Computed values

ordered NaZn0.75Hg0.25As (space group I-42m) was studied in PET-OMat-S (machine-learned potential), where its S-wave velocity of the polycrystalline material equals 1.819 km/s and its Debye temperature derived from elastic moduli equals 216.1 K.
Within PBE, a (0001)-oriented surface of Co3Ga (space group P63/mmc) (8.1 Å film) (remark: doubtful: it includes the strain energy of another functional's geometry) is found to have a surface energy σ of 1.50 J m-2.
Within PBEsol, Li4MgHg2Ge (space group R3m) is found to have a bulk modulus K of 42 GPa.
The (111) surface of vacancy-ordered double perovskite Rb2PdCl6 (space group Fm-3m) (11.4 Å film) was studied in PET-OMAD-S (machine-learned potential), where its surface energy σ equals 0.07 J m-2.
Within PBEsol, C3Hf2Zr (space group Immm) is found to have a DOS within ~0.2 eV of EF of 0.146 states/eV per atom.
Within PBEsol+D3, a 2D sheet of ordered InTe0.5Se0.5 (space group P3m1) (2 layers) is found to have an E_vac − E_CBM of 4.44 eV.
Within PET-OMat-S (machine-learned potential), Co2Fe3 (space group Fmmm) is found to have a modulus of rigidity (Hill average) of 84.57 GPa, a Hill-averaged Young's modulus of 217.2 GPa, a polycrystalline Poisson's ratio ν (Hill average) of 0.284, a vL (polycrystal) of 5.820 km/s, a S-wave velocity of the polycrystalline material of 3.194 km/s and a Debye temperature derived from elastic moduli of 470.6 K.
Within PBEsol+D3(BJ), Se_Cl (next to 4 Bi, 4 Cl, 4 F and 1 Na) in BiCl2F2Na (space group P4mm) (1 in 8) is found to have a total magnetic moment per cell of 1 μ_B and a maximum atom-resolved spin moment of 0.608 μ_B.
W_Ti (11-fold site) in Pd3Si2Ti2 (space group R3m) (1 in 8) was studied in PBEsol, where its length of lattice vector a equals 4.164 angstrom, its lattice parameter c equals 21.52 angstrom, its average bond length at the dopant site (11 nearest neighbors) equals 2.878 angstrom and its relative change in volume per atom equals -0.034 %.
Within HSE06, a (11-20)-oriented surface of MnS2Zn (space group P3m1) (7.7 Å film) (remark: not the ground state; doubtful: the run may have ended in a false, metastable or unconverged electronic or spin state) is found to have an E_vac − E_CBM of 3.14 eV.
P substituting for Te in PtTe2 (space group P-3m1) (1 in 18) was studied in PBE, where its DOS within ~0.4 eV of EF equals 0.371 states/eV per atom.
Within PBE, a (110)-oriented surface of chalcopyrite AgInSe2 (space group I-42d) (10.9 Å film) is found to have a surface energy σ of 0.27 J m-2.
Within PBE, a (0001)-oriented surface of beta-N4Si3 (7.3 Å film) is found to have an ionisation energy of 5.77 eV.
Within r²SCAN, a (010)-oriented surface of ordered Ga0.5Al0.5As (space group Cm) (10.0 Å film) is found to have a surface energy σ of 0.70 J m-2.
A 2D sheet of O3PbSn2 (space group Pmmn) (1 layer) was studied in HSE06@PBE, where its ionisation energy equals 5.45 eV.
In experiments on bulk InSe (P63/mmc), the band gap is 1.34 eV (12 K, photoluminescence). Within PBEsol+D3(BJ), a sheet of β-InSe (space group P63/mmc) (1 layer) is found to have a computed band gap of 1.57 eV.
A (100)-oriented surface of ordered CdS0.4Se0.4Te0.2 (space group I-4m2) (8.6 Å film) was studied in PBE+D3, where its ionisation energy equals 5.34 eV.
Within PBE, the (100) surface of Ga2AlNAs2 (space group Imm2) (7.4 Å film) is found to have a computed band gap of 0.00 eV.
hexagonal SnTi3 was studied in PBE, where its DOS within ~0.2 eV of EF equals 1.037 states/eV per atom.
Within SCC-DFTB (tight binding), a (110)-oriented surface of Ag (7.2 Å film) is found to have an electronic DOS g(EF) of 0.312 states/eV per atom.
As measured, OSZr (P213) has a volume of 15.40 Å³/atom (diffraction). Within MACE-MPA-0 (machine-learned potential), cubic OSZr is found to have a cell volume per atom of 15.6 Å^3/atom.
Within PBE, a neutral In-on-Al antisite (site 1 of 3) in In2Al3Sb5 (space group Cm) (30-atom cell) is found to have an average outward movement of the atoms coordinating the defect site of 0.126 angstrom and a largest displacement magnitude among host-lattice atoms of 0.144 angstrom.
half-Heusler AuScSn was studied in r²SCAN, where its modulus of rigidity (Hill average) equals 51.13 GPa, its Hill-averaged Young's modulus equals 131.2 GPa, its C11 equals 151.1 GPa, its C12 equals 75.34 GPa, its C44 equals 62.50 GPa and its polycrystalline Poisson's ratio ν (Hill average) equals 0.283.
A (11-20)-oriented surface of ordered In0.2Ga0.4Al0.4As (space group R3m) (4.1 Å film) was studied in PET-MAD-S 1.6 (machine-learned potential), where its surface energy σ equals 0.57 J m-2.